monoclinic ordered MoSe0.25Te1.75 (Pm, no. 6), +1.5% biaxial strain in the (001) plane | LDA | directional harmonic mean hole mass ⟨1/m_h*⟩⁻¹ 1.277 m0
scheelite LaNbO4, +1.5% shear strain between [110] and [001] | PBE (remark: doubtful) | directional harmonic mean hole mass ⟨1/m_h*⟩⁻¹ 2.237 m0
rutile-type CoF2 | PBE (remark: not the ground state) | directional harmonic mean hole mass ⟨1/m_h*⟩⁻¹ 4.037 m0 | largest local magnetic moment (spin contribution) 2.643 μ_B [experimental value: ordered moment = 2.57 μB (for Co, at a low temperature)]
rhombohedral Cs4BiTaCl12 (R-3m, no. 166) | r2SCAN | directional harmonic mean hole mass ⟨1/m_h*⟩⁻¹ 3.258 m0
rhombohedral GaBP2 (R3m, no. 160) | LDA (remark: doubtful: the gap is so narrow that the bands may be inverted) | directional harmonic mean hole mass ⟨1/m_h*⟩⁻¹ 0.261 m0
K3Na3Bi2 (P-6m2) | r2SCAN (remark: doubtful) | directional harmonic mean hole mass ⟨1/m_h*⟩⁻¹ 5.035 m0
cubic MgCa2TeO6 (Fm-3m, no. 225) | r2SCAN (remark: doubtful) | directional harmonic mean hole mass ⟨1/m_h*⟩⁻¹ 1.085 m0
zinc-blende GaAs (F-43m), -2.4% biaxial strain in the (001) plane, other dimensions held | PBEsol | directional harmonic mean hole mass ⟨1/m_h*⟩⁻¹ 0.062 m0 [experimental value: unstrained GaAs (zincblende, F-43m): hole mass = 0.45 m_e]
tetragonal LaYAl2O6 (P4/mmm, no. 123), +1.5% shear strain between [110] and [001] | PBEsol | directional harmonic mean hole mass ⟨1/m_h*⟩⁻¹ 0.840 m0
rhombohedral Sc2InGa2N5 (R-3m, no. 166) | optB88-vdW | directional harmonic mean hole mass ⟨1/m_h*⟩⁻¹ 0.718 m0
orthorhombic Cs2Pb2Br3I3 (Pmmm, no. 47), at 2 GPa | PBE | directional harmonic mean hole mass ⟨1/m_h*⟩⁻¹ 0.079 m0
Nb2O5 (I4/mmm), at 1.5 GPa | PBE (remark: doubtful) | directional harmonic mean hole mass ⟨1/m_h*⟩⁻¹ 1.475 m0